Calculated properties

Within LAK, Ti2ZrHfSr4O12 (space group I4/mmm, no. 139) (remark: doubtful) is found to have a direction-averaged hole mass m_h (harmonic mean) of 1.345 m_e.
Bi4Sb2Te9 (space group C2/m, no. 12) was studied in PET-OMAD-S+D3(BJ) (machine-learned potential), where its formation energy from the elements equals -0.19 eV per atom.
A neutral H interstitial defect (H(i)) in Al2O3 (space group R-3, no. 148) (oxygen-rich, 70 atoms/cell) was studied in MACE-MPA-0+D3(BJ) (machine-learned potential), where its defect formation enthalpy ΔH_f equals 0.54 eV.
Within DFT (PBE), YLa (space group P3m1, no. 156) is found to have a wavenumber of the lowest-lying optical phonon at the Brillouin zone centre (negative if imaginary) of 38.74 1/cm.
A sheet of Bi2Sb2SeTe2S3 was studied in DFT-LDA (remark: doubtful: it includes the strain energy of another functional's geometry), where its mixing energy relative to isostructural Bi2Sb2SeTe5 and Bi2Sb2SeS5 sheets equals -3.657 meV per atom.
Within r2SCAN+SOC, a Pt substitutional on Ni (PtNi) in NiSi (space group Pmmn, no. 59) (site fraction 1/16) is found to have an average DOS within approximately ±0.4 eV of the Fermi level of 0.279 states/eV per atom.
Within r2SCAN+D3(BJ), an Al substitutional on In (AlIn) (next to 3 P and 1 Sb) in In4P2AsSb (space group R3m, no. 160) (site fraction 1/16) (remark: doubtful: it includes the strain energy of another functional's geometry) is found to have a ΔE_sub of -0.17 eV.
The (010) facet of AlGa2N3 (space group Imm2, no. 44) (18.9-Å-thick slab) was studied in DFT (PBEsol), where its theoretical smallest direct gap equals 2.241 eV. When AlGa2N3 (alloy, P63mc) is measured, the band gap is 4.09 eV (film, photoluminescence peak).
GeBi2Se2Te2 (space group R3m, no. 160) was studied in rev-vdW-DF2, where its a-axis lattice constant equals 4.223 Å, its unit cell dimension c equals 40.42 Å, its mass per unit volume equals 7.211 g/cm3, its mean distance to the closest neighbouring atom equals 2.931 Å and its average interlayer distance d equals 13.47 Å.
A neutral Se vacancy (next to 3 Nb) in NbWSe4 (space group P-6m2) (24-atom cell, from the pure elements) was studied in rev-vdW-DF2, where its defect formation enthalpy ΔH_f equals 2.42 eV.
The (11-20) facet of SnPbSeTe (space group R3m, no. 160) (6.6-Å-thick slab) was studied in HSE06@PBE, where its theoretical band gap E_g equals 0.85 eV.
Neutral Si on the Pt site (SiPt) in PdPtSi (space group F-43m, no. 216) (24-atom supercell, referenced to the pure elements) was studied in DFT (PBE), where its defect formation enthalpy ΔH_f equals 2.18 eV.
Within DFT (PBEsol), the (001) facet of ordered TiSi0.5Ge1.5 (space group P2/c, no. 13) (8.7-Å-thick slab) is found to have an average DOS within approximately ±0.2 eV of the Fermi level of 0.745 states/eV per atom.
Ge substituting for Ga (next to 1 N and 3 P) in Ga4Al2P5N (space group C2) (12.5% Ge) was studied in r2SCAN meta-GGA (remark: doubtful: the cell may not be fully relaxed), where its a-axis lattice constant equals 5.333 Å, its lattice constant b equals 15.68 Å, its unit cell dimension c equals 5.317 Å, its average bond length at the dopant site (4 nearest neighbors) equals 2.303 Å and its relative variation of the volume per atom equals 0.646 %.
Within DFT (PBE), a neutral vacant P site (VP) in AlIn3P3As (space group R3m, no. 160) (simulation box of 32 atoms) (remark: doubtful: the moment doesn't fit the electron count, so bands are partly filled on this k-mesh) is found to have a M_tot per cell of 0.851 Bohr magnetons and a maximum spin magnetic moment on a single atom of 0.126 Bohr magnetons.
Within DFT-LDA, Bi substituting for Zn (site 3 of 5) in Zn5Se4Te (space group Cm) (1 in 15) is found to have an a-axis lattice constant of 6.977 Å, a lattice constant b of 4.082 Å, a unit cell dimension c of 16.67 Å, an average bond length at the dopant site (4 nearest neighbors) of 2.865 Å and a relative variation of the volume per atom of 3.390 %.